DFT results

At the r²SCAN+rVV10 level, α-quartz SiO2(0001) surface (9.1 Å slab) shows a theoretical lowest direct bandgap of 4.314 eV. Measurements on bulk SiO2 (P42/mnm) find an optical gap of 8.75 eV (single crystal, 290 K, optical absorption threshold).
At the DFT-PBEsol level, a (11-20) slab of AuCuSn2 intermetallic in P-6m2 (10.6 Å slab) shows a surface energy of 0.85 J/m².